Simulation summary

RbIBr2 (R-3m) by DFT-HSE06 -> computed Eg 2.91 eV
ErSF (P4/nmm) by HSE12s (remark: not the ground state) -> computed Eg 0.00 eV
BaLaNaS3 (Cmcm) by PBE0 -> computed Eg 3.67 eV
Sc2GaN3 (I4/mmm), pressurized to 9 GPa by HLE16 -> computed Eg 0.75 eV
WRh2Cu (Pmmm) by DFT-HSE06 -> computed Eg 0.00 eV
GeS2 (I-42d) by GW (G₀W₀@PBE) -> computed Eg 3.96 eV; vs observed: GeS2 (phase not stated): band gap = 3.4 eV
Li6AgAuO2 (P-6m2) by DFT-HSE06 -> computed Eg 0.23 eV
Li3BrICl (Cc) by evGW0@r²SCAN -> computed Eg 7.17 eV
Hf3ZrGe4Sb4 (I4mm), at 4 GPa by DFT-HSE06 -> computed Eg 0.00 eV
BaSe3 (Cmcm) by DFT-HSE06 -> computed Eg 1.18 eV; vs observed: BaSe3 (P-421m): band gap = 1.6 eV (powder, optical absorption edge)
AlPS4 (I222) by HSE06+D3 -> computed Eg 3.86 eV
In3S (R-3m) by DFT-r2SCAN -> computed Eg 0.00 eV
ZrPd2In (P63/mmc) by DFT-HSE06 -> computed Eg 0.00 eV; vs observed: ZrPd2In (Heusler, Fm-3m): band gap = 0 eV (a metal, no gap)
Ga5N2Sb3 (Imm2) by DFT-r2SCAN -> computed Eg 0.00 eV
PbSnSeTe (Amm2), +1% biaxial strain in the (010) plane by HSE12s -> computed Eg 0.24 eV
LaSbS2F2 (Pmn21), +2.25% biaxial strain in the (001) plane by DD-r²SCANH -> computed Eg 2.88 eV
GaNbO4 (F-43m) by DFT-r2SCAN -> computed Eg 5.63 eV
PbMgSnS3 (P3m1) by HSE03 -> computed Eg 0.37 eV
α-AlF3 by sX-LDA -> computed Eg 10.45 eV; vs observed: band gap = 11.0 eV (approximate value)
ordered TaSi1.5Ge0.5C2 (I-4m2), -1.5% isotropic strain within the (110) plane by DFT-r2SCAN -> computed Eg 0.00 eV
NiPd3In8 (Pm-3m) by DFT-r2SCAN -> computed Eg 0.00 eV
HfSSe (P3m1), pressurized to 2 GPa by GW (G₀W₀@r²SCAN) -> computed Eg 1.08 eV
CsZnAs (C2/m), pressurized to 1 GPa by r²SCAN0 -> computed Eg 2.72 eV
GaAl4P5 (I-4) by LAK -> computed Eg 2.37 eV
SnPt3S8 (C2/m) by HSE06+D3(BJ) -> computed Eg 1.10 eV
Hf2PTe2 (R-3m), on the lattice of Hf2PSe2 by rVV10 -> computed Eg 0.00 eV
Cd3Se2Te (P3m1) by DFT-HSE06 -> computed Eg 0.96 eV
Ba2SiS4 (Ama2) by DFT-HSE06 -> computed Eg 4.11 eV
ordered RbSr0.5Ca0.5As (P-4m2) by HISS -> computed Eg 1.98 eV
ZrTi2Pt3Si3 (P3m1), +2% isotropic strain within the (0001) plane by DFT-HSE06 -> computed Eg 1.58 eV
TiMoCN (P4mm), in the unit cell of TiNbCN by DFT (LDA) -> computed Eg 0.00 eV
La2PdPt (Amm2), in the unit cell of La2PdCu by HSEsol -> computed Eg 0.00 eV